Computed values

Within r²SCAN, Zr₃Ga₂ in P4/mbm, tetragonal (remark: metallic, and in good metals electrons carry most of the heat) is found to have a bulk over shear modulus of 1.63, a longitudinal sound speed of 5.55 km/s, a transverse sound speed of 3.22 km/s, a mean sound speed of 3.58 km/s, a Debye temperature of 392 K and a minimum lattice thermal conductivity of 0.91 W/(m K).

C₁₂H₁₄O₄S in P2₁, monoclinic was studied in r²SCAN+rVV10, where its nearest neighbours (H–O) equals 0.98 Å, its nearest neighbours (C–H) equals 1.08 Å, its nearest neighbours (C–O) equals 1.21 Å, its nearest neighbours (C–C) equals 1.39 Å and its nearest neighbours (O–S) equals 1.50 Å.

Ru₇B₃ in P6₃mc, hexagonal was studied in r²SCAN, where its elastic constant (C11) equals 479 GPa, its elastic constant (C12) equals 240 GPa, its elastic constant (C13) equals 219 GPa, its elastic constant (C33) equals 499 GPa and its elastic constant (C44) equals 102 GPa.

Tb8CrTe13Cl in Cmc21 was studied in r²SCAN+rVV10, where its band centre from the Fermi level (filled shells, Te 5p) equals -2.74 eV, its electrons per atom (filled shells, Cl 3p) equals 5.4 and its band centre from the Fermi level (filled shells, Cl 3p) equals -5.49 eV.

Within r²SCAN, Ba₂TiSi₂O₈ in P4bm, tetragonal is found to have a bulk modulus of 90 GPa. Measurements on Ba2TiSi2O8 (P4bm) find a bulk modulus of 77.6 GPa (fresnoite, 298 K, adiabatic).

Within r²SCAN, RbNa₂PuF₆ in R3, rhombohedral is found to have an energy of formation of -3.38 eV per atom.

Within r²SCAN, Y₂Cu₃Zn in Cm, monoclinic is found to have a reflectance (450 nm) of 45 %, a reflectance (550 nm) of 62 %, a reflectance (633 nm) of 70 % and a reflectance (650 nm) of 70 %.

Gd₃CoAlS₇ in P6₃, hexagonal was studied in r²SCAN, where its effective density of valence states at 300 K equals 6.4e+19 per cm³, its distance to the next valence band of its spin equals 0.01 eV and its distance to the valence top of the other spin equals 0.26 eV.

Sr₅Sb₄ in Cmce, orthorhombic was studied in r²SCAN+rVV10, where its electrons per atom (filled shells, Sb 5s) equals 1.8, its band centre from the valence band top (filled shells, Sb 5s) equals -8.57 eV, its electrons per atom (filled shells, Sb 5p) equals 4.7 and its band centre from the valence band top (filled shells, Sb 5p) equals -1.71 eV.

Chevrel-phase Mo₃Te₄ was studied in r²SCAN, where its states at the Fermi level per eV per atom of its element (Mo 4d) equals 0.37, its states at the Fermi level per eV per atom of its element (Te 5s) equals 0.008 and its states at the Fermi level per eV per atom of its element (Te 5p) equals 0.24.

Co5Ni in C2/m was studied in r²SCAN, where its net moment equals 1.66 μB per atom.

Within r²SCAN+SOC, Rb₂Hg(CO₃)₂ in C2/m, monoclinic is found to have a r2SCAN gap with the coupling of 1.42 eV.

Within r²SCAN, CaRuRhP₂ in I4̄m2, tetragonal is found to have an interband ε2 (3 eV) of 11 and an interband ε2 (5 eV) of 8.2.

C₁₄H₁₀CuO₄ in P2₁/c, monoclinic was studied in r²SCAN+rVV10, where its computed least direct gap equals 1.71 eV.

Within r²SCAN, SrNpTiO₆ in P3̄1c, trigonal is found to have an energy of formation of -3.25 eV per atom.

Ba2Fe2O5 in P4/mmm was studied in HSE, where its sizes of the largest moments within atomic spheres (Fe) equals 3.79 μB. In the lab, BaFeO2.5 (monoclinic vacancy-ordered perovskite, P21/c) shows an ordered moment of 3.8 μB (for Fe, 300 K, neutron powder diffraction).